DFT results

| Formula | Symmetry | Case | Functional | Volume per atom [Å^3/atom] | experimental value |
|---|---|---|---|---|---|
| ordered Ta₀.₃₇₅Nb₀.₆₂₅N | P3m1 | (0001)-plane biaxial strain: +1.5% | GGA-PBEsol | 10.9 | - |
| SnS₂ (tin disulfide) | Fd3̄m | [111] axis strained uniaxially by +0.8% | PET-OMat-S+D3(BJ) (machine-learned potential) | 23.1 | - |
| α-GeSe | Pnma | -4.5% uniaxial strain along [001] | rev-vdW-DF2 | 23.3 | unstrained GeSe (Pnma): volume = 22.91 Å³/atom (diffraction) |
| YInN₂ | R3̄m | - | GGA-PBE | 14.0 | - |
| MgFeF₄ | Cmmm | [001] axis strained uniaxially by -1.5% | GGA-PBE | 12.1 | - |
| BiSbSe₂Te | R3m | - | SevenNet-0+D3(BJ) (machine-learned potential) | 28.9 | - |
| HfSSe | P3m1 | - | DFT-LDA | 22.1 | - |
| CdSnP2 | P3m1 | +0.5% uniaxial strain along [11-20] | GGA-PBE | 26.6 | - |
| rutile tin dioxide | P4₂/mnm | (110)-plane biaxial strain: -1.2% | GGA-PBE | 12.5 | unstrained SnO2 (P42/mnm): volume = 11.92 Å³/atom (diffraction) |
| InAuO | Cmme | (001)-plane biaxial strain: -1.5% | GGA-PBE | 21.5 | - |
| Nb2CoCuSn2 | P3m1 | - | PET-OMat-S (machine-learned potential) | 17.2 | - |
| ordered Hf₀.₇₅Zr₀.₂₅O₂ | C2/m | (001)-plane biaxial strain: -3% | PET-OMAD-S+D3(BJ) (machine-learned potential) | 12.0 | - |
| BaSrTi₂O₆ (BST50) | Pm | (001)-plane biaxial strain: +1.2% | GGA-PBE | 13.0 | - |
| YAlO3 | Pnma | - | optB88-vdW | 10.5 | YAlO3 (P63/mmc): volume = 12.34 Å³/atom (diffraction) |
| C5HfN8 | I-4 | - | GGA-PBEsol | 8.9 | - |
| TiHfS₂Se₂ | P3m1 | - | PBE+D3(BJ) | 21.2 | - |
| ordered Mg₀.₇₅Cd₀.₂₅O | Pm3̄m | (111)-plane biaxial strain: -1.5% | GGA-PBE | 10.7 | - |
| LaThRu₆B₄ | P6/mmm | (101̄0)-plane biaxial strain: -2% | r²SCAN | 13.2 | - |
| Sn₂SbI | P6̄m2 | - | DFT-LDA | 32.3 | - |
| hexagonal Mg2Ni | P6222 | at 5 GPa | GGA-PBE | 16.1 | Mg2Ni (P6222) at ambient pressure: volume = 17.25 Å³/atom (diffraction) |
| Zn6Te5S | P31m | - | MACE-MPA-0 (machine-learned potential) | 28.1 | - |
| ordered WS₀.₅Se₁.₅ | C2/m | (100)-plane biaxial strain: +3% | r2SCAN+D3(BJ) | 20.9 | - |
| ordered Ga₀.₅Al₀.₅N | P3m1 | (0001)-plane biaxial strain: -0.5% | GGA-PBEsol | 10.9 | - |
| LiPt₄Au₂Cd | Pmmm | (001)-plane biaxial strain: -1.2% | GGA-PBE | 16.3 | - |
| NbW₃S₈ | Pmm2 | (010)-plane biaxial strain: +3.6% | r2SCAN+D3(BJ) | 19.4 | - |
| ilmenite-type magnesium metagermanate | R3̄ | - | rigid-ion Morse (force field) | 9.9 | volume = 9.67 Å³/atom (diffraction) |
| theta-dinickel silicide | P6₃/mmc | - | GFN1-xTB (tight binding) | 12.7 | volume = 10.22 Å³/atom (diffraction) |
| ordered Sc₀.₈Al₀.₂N | I4/mmm | 2.5 GPa | GGA-PBEsol | 10.6 | - |
| ZrReS₃Te | P3m1 | - | PBE+D3(BJ) | 20.8 | - |
| Ba3Al2Si2 | Immm | -0.5% biaxial strain in the (001) plane | PET-OMAD-S (machine-learned potential) | 30.0 | unstrained Ba3Al2Si2 (Immm): volume = 29.86 Å³/atom (diffraction) |
| Pb | Fm-3m | - | DFT-LDA | 29.7 | volume = 30.33 Å³/atom (diffraction) |
| CuSbS₂ (copper antimony disulfide) | R3̄m | - | r2SCAN+SOC | 18.9 | CuSbS2 (Pnma): volume = 20.70 Å³/atom (diffraction) |